Calculated properties

As2Co2La [I4/mmm, no. 139]; DFT-PBEsol; D(EF): 0.508 states/eV per atom; spin polarization P close to the Fermi level: 5.14 %; maximum atom-resolved spin moment: 0.786 Bohr magnetons
AgIn2N [P4/mmm]; DFT (LDA); D(EF): 0.367 states/eV per atom
copper (Cu) [Fm-3m, no. 225], uniaxial [111] strain of +1%; DFT (r2SCAN); D(EF): 0.285 states/eV per atom; Fermi velocity averaged over the Fermi surface: 11.53 10⁵ m/s; strain-induced change in total energy: 0.748 meV/atom; uniaxial normal stress (compression negative): 2.120 GPa
L12 MnNi3 [Pm-3m, no. 221], biaxially strained by +0.5% in the (111) plane; DFT-PBEsol; D(EF): 1.058 states/eV per atom; Fermi velocity averaged over the Fermi surface: 2.341 10⁵ m/s; spin polarization P close to the Fermi level: 3.87 %; maximum atom-resolved spin moment: 3.078 Bohr magnetons; strain-induced change in total energy: 0.688 meV/atom; average in-plane normal stress (+ tensile, − compressive): 2.201 GPa [lab value: unstrained MnNi3 (Pm-3m): ordered moment = 3.5 μB (for Mn, neutron diffraction)]
barium monosilicide (BaSi) [Cmcm, no. 63]; DFT (LDA); D(EF): 0.384 states/eV per atom
HfN2Nb [P3m1, no. 156]; DFT-PBE; D(EF): 0.740 states/eV per atom; Fermi velocity averaged over the Fermi surface: 2.633 10⁵ m/s
γ-CuTi, biaxially strained by -1% in the (100) plane; DFT-PBE; D(EF): 0.611 states/eV per atom; Fermi velocity averaged over the Fermi surface: 3.876 10⁵ m/s
Al2IrTa [I-4m2, no. 119], uniaxial [110] strain of -2.4%; DFT-PBE; D(EF): 0.549 states/eV per atom; Fermi velocity averaged over the Fermi surface: 3.582 10⁵ m/s
C15 Co2Ti, uniaxial [001] strain of +1.5%; DFT-PBEsol; D(EF): 1.469 states/eV per atom; strain-induced change in total energy: 1.830 meV/atom; uniaxial normal stress (compression negative): 3.784 GPa
α-MnTe [P63/mmc]; DFT-PBEsol; D(EF): 0.320 states/eV per atom; Fermi velocity averaged over the Fermi surface: 3.221 10⁵ m/s; maximum atom-resolved spin moment: 3.776 Bohr magnetons [lab value: ordered moment = 4.8 μB (hexagonal NiAs type, for Mn, neutron diffraction)]
Bi2Ga2AlN5 [I-4m2]; DFT-PBE (remark: doubtful); D(EF): 0.204 states/eV per atom
CFe4SnTi2 [P4/mmm, no. 123], P = 10 GPa; DFT-PBE; D(EF): 0.208 states/eV per atom
MnWCoNi [Fmmm]; DFT (r2SCAN); D(EF): 1.073 states/eV per atom
CdGeS2 [I4/mcm, no. 140], biaxially strained by +1.2% in the (001) plane; rev-vdW-DF2; D(EF): 0.357 states/eV per atom; strain-induced change in total energy: 0.360 meV/atom; average in-plane normal stress (+ tensile, − compressive): 0.284 GPa
Al2Ti [I4/mmm, no. 139]; DFT-PBEsol; D(EF): 0.501 states/eV per atom; Fermi velocity averaged over the Fermi surface: 5.204 10⁵ m/s
EuO6SrTi2 [Fm-3m, no. 225], P = 12 GPa; WC; D(EF): 0.342 states/eV per atom; spin polarization P close to the Fermi level: 62.35 %; maximum atom-resolved spin moment: 6.554 Bohr magnetons